First-principles data

r2SCAN+rVV10 run on MoTlOCl4 (C2), +0.75% biaxial strain in the (100) plane finished: maximum spin magnetic moment on a single atom = 0.466 Bohr magnetons, strain-induced change in total energy = 0.362 meV/atom, average in-plane normal stress (+ tensile, − compressive) = 0.324 GPa
HISS run on EuSnSeTe (R-3m) finished: maximum spin magnetic moment on a single atom = 6.946 Bohr magnetons
vdW-DF2 run on K2V2Br5Cl (Amm2), cell parameters taken from Rb2V2Br5Cl finished: maximum spin magnetic moment on a single atom = 2.628 Bohr magnetons
GGA-PBEsol run on MnO2 (Pnnm), at 4.5 GPa finished: maximum spin magnetic moment on a single atom = 2.484 Bohr magnetons; vs experiment: MnO2 (P42/mnm) at ambient pressure: ordered moment 2.34 μB (for Mn)
GGA-PBEsol run on MnZrF6 (Fm-3m), on the lattice of MnTiF6 finished: maximum spin magnetic moment on a single atom = 4.224 Bohr magnetons
HISS run on MgVO3 (Cmcm), uniaxial [001] strain of -3%, laterally clamped finished: maximum spin magnetic moment on a single atom = 0.777 Bohr magnetons, strain-induced change in total energy = 10.66 meV/atom, uniaxial stress σ (positive in tension) = -8.461 GPa
WC run on CuGeF6 (P-1) finished: maximum spin magnetic moment on a single atom = 0.722 Bohr magnetons
r2SCAN50 run on MnNb2O6 (C2/m) finished: maximum spin magnetic moment on a single atom = 4.674 Bohr magnetons